Computed values

LuSCl in Pmmn, no. 59
functional: DFT-r2SCAN
formation energy per atom: -2.44 eV/atom

Cu2ZnO4 in Fd-3m, compare: mixture
functional: RPBE
DFT-RPBE band gap energy Eg: 0.00 eV

La3Ir7B2 in R-3m, no. 166
functional: DFT-r2SCAN
density ρ: 14.86 g/cc
energy relative to competing phases: 28 meV per atom
crystal binding energy relative to isolated atoms: 6.92 eV/atom
DOS(EF): 0.78 per eV per atom

MnNbBr6 in C2, no. 5, u: 4.0, double counting: following, kelvin: 600
functional: PBEsol+DMFT at 600 K with U = 4 eV
relative DMFT spectral weight of the magnetic ions at the poorer gap edge (taken as 0 for no gap or a gap set by a wide band): 0.0 %

URe2Si2 in I4/mmm, no. 139
functional: DFT-r2SCAN
formation energy per atom: -0.41 eV/atom

AgZnF4 in P21/c, no. 14
functional: r²SCAN+rVV10
average volume per atom: 12.7 Å^3/atom

MoZn3 in Pm-3m, no. 221
functional: DFT-r2SCAN
density ρ: 8.66 g/cc
energy relative to competing phases: -43 meV per atom
crystal binding energy relative to isolated atoms: 2.59 eV/atom
DOS(EF): 0.21 per eV per atom

KMn4O8 in C2/m, no. 12
functional: r²SCAN+U
density ρ: 3.40 g/cc
energy relative to competing phases: 30 meV per atom

FeAl2CrO6 in R3
functional: DFT-r2SCAN
magnetization M: 0.20 Bohr magnetons per atom

LuScSi2O7 in C2
functional: DFT-r2SCAN
formation energy per atom: -3.46 eV/atom

S2Cl2·H2O in P21, no. 4
functional: r²SCAN+D4
density ρ: 1.80 g/cc

Cs2PdBr4 in Cmce
functional: DFT-r2SCAN
magnetization M: 0.00 Bohr magnetons per atom

BaGa2GeTe6 in P1, no. 1
functional: HSEsol
calculated min. direct gap: 1.75 eV
density ρ: 5.61 g/cc

Cs2PbBrF5 in I4mm, no. 107
functional: r²SCAN+rVV10
calculated min. direct gap: 2.68 eV

Li2ScCu2Al in Amm2, no. 38, without spin polarization
functional: DFT-PBE
formation energy per atom: -0.23 eV/atom

Hf2Ti7C6 in R-3
functional: the learned potential PET-MAD, at its own relaxed structure and not DFT's
equilibrium volume predicted by a machine-learned interatomic potential: 12.80 Å^3/atom
MLIP formation energy (MLIP-relaxed structures): -0.852 eV/atom
formation energy with respect to competing phases, with relaxations and energies from the same ML interatomic potential: 59 meV per atom

Nb2NiOs5 in Cmcm, no. 63
functional: DFT-r2SCAN
density ρ: 17.11 g/cc
crystal binding energy relative to isolated atoms: 7.38 eV/atom
DOS(EF): 0.86 per eV per atom

Zr6CdPb in P-6m2, no. 187
functional: DFT-r2SCAN
calculated energy gap: 0.00 eV

Rb2HfS3 in C2/m, no. 12
functional: DFT-r2SCAN
magnetization M: 0.00 Bohr magnetons per atom

layered Cs3Sb2I9
functional: r²SCAN+rVV10
density ρ: 4.69 g/cc
energy relative to competing phases: -46 meV per atom
crystal binding energy relative to isolated atoms: 2.53 eV/atom

Li5Mn2CoP2H4 in Fmmm, no. 69
functional: DFT-r2SCAN
magnetization M: 0.00 Bohr magnetons per atom

corundum-type Ti2O3 in R-3c
functional: HSE06+D3
average volume per atom: 10.0 Å^3/atom
experimental value: volume = 10.53 Å³/atom (diffraction)

MgPt in P4/mmm, no. 123, without spin polarization
functional: DFT-r2SCAN
K0: 138 GPa

PbMnI4 in P2/m
functional: r²SCAN+U+rVV10
formation energy per atom: -0.77 eV/atom

TaW2 in Fd-3m, no. 227
functional: DFT-PBE
formation energy per atom: 0.06 eV/atom

NaLiAgSb in F-43m
functional: HSE06 with spin-orbit coupling
calculated energy gap: 0.35 eV

CaSm4Ni2B6 in R-3m, no. 166, compare: mixture
functional: RPBE
remark: 4f levels left out
RPBE equilibrium volume: 16.72 Å^3/atom
ΔEf (RPBE): -0.395 eV/atom

WOsB6 in Imm2, no. 44
functional: DFT-PBE
magnetization M: 0.00 Bohr magnetons per atom

MnFeF6 in C2, no. 5
functional: r²SCAN+U
magnetization M: 0.00 Bohr magnetons per atom

CsKPtP2 in Pmma
functional: DFT-r2SCAN
average volume per atom: 31.3 Å^3/atom

Tl2HgF4 in P4/mmm
functional: DFT-r2SCAN
average volume per atom: 18.0 Å^3/atom

ScZnAl in Imma, no. 74
functional: DFT-r2SCAN
formation energy per atom: -0.47 eV/atom